compound; space group; case; functional; calculated energy gap [eV]; lab value
HfSiC₂; #160; (0001)-plane biaxial strain: +1%; DFT (LDA); 1.19; -
BeTe; F-43m; -; DFT (PBE); 1.98; band gap = 2.8 eV (zinc blende, 300 K, indirect, optical reflection)
lithium calcium germanate (Li₂CaGeO₄); #121; (001) biaxial strain, ε∥ = +4.5%, ε⊥ = 0; HSEsol; 5.46; -
GaSc₂N₃; #139; -1.5% uniaxial strain parallel to [001]; mBJ; 1.44; -
lithium carbodiimide (Li₂CN₂); #139; -; GW (G0W0 from PBE); 5.91; -
CuPt₃; #221; in the Au₃Cu lattice; DFT (PBEsol); 0.00; -
zinc blende boron phosphide; #216; (001)-plane biaxial strain: -1.5%; DFT (PBEsol); 0.91; unstrained BP (zinc blende, F-43m): band gap = 2.0 eV
AlRu₃; #223; -; AM05; 0.00; -
WSi; #221; -; DFT (PBEsol); 0.00; -
anatase-type zirconium dioxide; #141; -; GW (G0W0 from PBE); 5.65; ZrO2 (P21/c): band gap = 5.5 eV
antifluorite Li2S; Fm-3m; -; GW (G0W0 from PBE); 5.10; -
rutile stannic oxide; -; (001)-plane biaxial strain: +1.5%; PW91+SOC; 0.84; SnO2 (P42/mnm): band gap = 3.5 eV (n-type electrode)
HfNb3N4; P-6m2; on the lattice of HfZr3N4; DFT (r2SCAN); 0.00; -
ordered Sc₀.₅In₀.₅N; #123; applied [001]–[110] shear of +3.6%; PBE0; 2.37; -
alpha-tin; #227; +1% uniaxial strain parallel to [111]; revPBE+SOC; 0.00; unstrained Sn (α, Fd-3m): band gap = 0.0 eV (300 K)
Sr4SeO3; Pm-3m; -; WC; 2.47; -
frankdicksonite (barium fluoride); -; -; DFT (r2SCAN); 7.37; band gap = 10.6 eV (probably a direct gap, at 298 K, by two-photon absorption)
ordered Mg₀.₅Zn₀.₅O; #166; uniaxial ε_[11̄00] = +1.6%, ε⊥ = 0; DFT (PBEsol); 2.47; Mg0.5Zn0.5O (alloy, P63mc): band gap = 4.5 eV (film)
NbVC; #119; in the VMoC lattice; DFT (r2SCAN); 0.00; -
rock-salt MgS; Fm-3m; -; PBE0@PBE; 4.53; -
AlIn₂P₃; #119; -; DFT (PBEsol); 1.26; -
TaTiC; #156; in the TiWC lattice; DFT (PBEsol); 0.00; -
nickel bismuthide (NiBi); #194; in the NiSb lattice; SCAN; 0.00; unstrained NiBi (B8_1, P63/mmc): band gap = 0 eV (a metal, no gap)
beta-cristobalite silicon dioxide; #122; -; revPBE+D3(BJ); 6.30; SiO2 (quartz, P3121): band gap = 9.0 eV (approximate)